Calculated properties

Formula & Space group & Case & observed & Method & Remark & Result \\
\hline
monoclinic InGa2NAsP & #6 & - & - & MS0 & doubtful: it includes the strain energy of another functional's geometry & formation energy -0.20 eV per atom \\
orthorhombic STe2 & #42 & - & - & HSE06+D3(BJ) & doubtful & average DOS within approximately ±0.4 eV of the Fermi level 0.223 states/eV per atom \\
La2Mo2C3 & C2/m & - & - & PET-MAD-S 1.6 (machine-learned potential) & without LO-TO splitting & highest-frequency Γ mode without LO–TO splitting 559 1/cm \\
GaIn3AlN5 & R3m & -0.75% uniaxial strain along [11-20] & - & DFT-HSE06 & - & calculated bandgap energy 1.13 eV \\
In2Ga2AlSb5 & C2221 & +1% biaxial strain in the (001) plane & - & DFT-r2SCAN & - & a-axis lattice constant 6.374 Å; b-axis length 31.91 Å; c-axis lattice parameter 6.245 Å; density 5.254 g cm⁻³; average nearest-neighbor distance ⟨dNN⟩ 2.714 Å; shortest Al nearest-neighbour distance 2.679 Å \\
orthorhombic ZrNb3FeN5 (zirconium niobium iron nitride) & #44 & - & - & PBEsol+SOC & - & calculated bandgap energy 0.00 eV \\
Ru6AlSi & P4/mmm & - & - & PBEsol+SOC & - & average DOS within approximately ±0.2 eV of the Fermi level 1.577 states/eV per atom \\
tetragonal carbon dioxide & #136 & at p = 4 GPa & CO2 (alpha-CO2 (cubic), Pa-3): highest zone-centre phonon 2344 cm⁻¹ (film, 65 K, infrared transmission spectroscopy) & HSE06+D3 & without LO-TO splitting & highest-frequency Γ mode without LO–TO splitting 2442 1/cm \\
rhombohedral IrAuF6 (iridium gold fluoride) & #148 & - & - & r2SCAN+SOC & - & net magnetization 0.17 μB per atom \\
tetragonal MgSn5O6 (magnesium tin oxide) & #99 & +1% equibiaxial strain in (001) & - & r2SCAN+D3(BJ) & - & a-axis lattice constant 3.858 Å; c-axis lattice parameter 14.09 Å; density 5.651 g cm⁻³; average nearest-neighbor distance ⟨dNN⟩ 2.165 Å; shortest Mg nearest-neighbour distance 1.973 Å; maximum first-shell bond length around magnesium 1.973 Å \\
LaCoO3 & R-3c & - & - & DFT (LDA) & - & average DOS within approximately ±0.2 eV of the Fermi level 0.649 states/eV per atom \\
Gd2Pd6In & P-3m1 & - & - & SevenNet-0 (machine-learned potential) & - & C44 7.88 GPa; polycrystalline Poisson's ratio ν (Hill average) 0.431; longitudinal sound speed in the polycrystalline material 3.380 km s⁻¹; transverse elastic wave velocity in the polycrystal 1.179 km s⁻¹; Debye temperature ΘD from the average sound velocity 147.8 K \\
Mn3Fe7Pt2Pd2 & P4mm & - & - & SevenNet-l3i5 (machine-learned potential) & not the ground state & formation energy -0.16 eV per atom \\
hexagonal-diamond Ge & P63/mmc & +3% shear strain between [0001] and [1-100] & - & DFT (LDA) & - & calculated bandgap energy 0.00 eV \\
Rb2AgRhF6 & Fm-3m & - & - & DFT-HSE06 & doubtful & harmonic mean of the directional hole effective masses 6.069 m_e \\
monoclinic Ga4TiO8 (gallium titanium oxide) & #12 & - & - & DFT-HSE06 & - & calculated bandgap energy 4.23 eV \\
orthorhombic Zr3Nb3N4O6 & #38 & - & - & DFT-r2SCAN & - & a-axis lattice constant 10.52 Å; b-axis length 4.018 Å; c-axis lattice parameter 10.31 Å; density 5.366 g cm⁻³; average nearest-neighbor distance ⟨dNN⟩ 2.054 Å \\
rhombohedral Ca2TaPbO6 (calcium tantalum lead oxide) & #146 & - & - & MACE-MPA-0 (machine-learned potential) & - & modulus of rigidity (Hill average) 40.17 GPa; Hill Young's modulus EH 107.0 GPa; C11 195.5 GPa; C12 100.9 GPa; C13 70.27 GPa; C33 124.3 GPa \\
orthorhombic IrAsS & #31 & - & IrAsS (pyrite type, Pa-3): density 10.23 g/cm³ (298 K, X-ray density) & DFT-r2SCAN & - & density 9.764 g cm⁻³; average nearest-neighbor distance ⟨dNN⟩ 2.360 Å; a-axis lattice constant 3.712 Å; b-axis length 4.713 Å; c-axis lattice parameter 5.818 Å; average Ir-site bond length (6 nearest neighbors) 2.425 Å \\
cubic K4Ta3NbO12 (potassium tantalum niobium oxide) & #229 & - & - & DFT-HSE06 & - & a-axis lattice constant 7.972 Å; density 6.451 g cm⁻³; average nearest-neighbor distance ⟨dNN⟩ 2.157 Å \\
hexagonal NaGeBi & #186 & - & - & PET-OMat-S (machine-learned potential) & without LO-TO splitting & highest-frequency Γ mode without LO–TO splitting 192 1/cm \\
orthorhombic Hg4SSe3 & #25 & - & - & Stillinger-Weber (force field) & - & compression modulus 55 GPa \\
tetragonal Ga4Si2TeSe & #82 & at p = 4 GPa & - & DFT-r2SCAN & - & calculated direct band gap 1.136 eV \\
monoclinic CaLaY2Te4 (calcium lanthanum yttrium telluride) & #10 & under uniaxial strain of +1.6% in the [001] direction & - & DFT (LDA) & - & average DOS within approximately ±0.2 eV of the Fermi level 0.548 states/eV per atom \\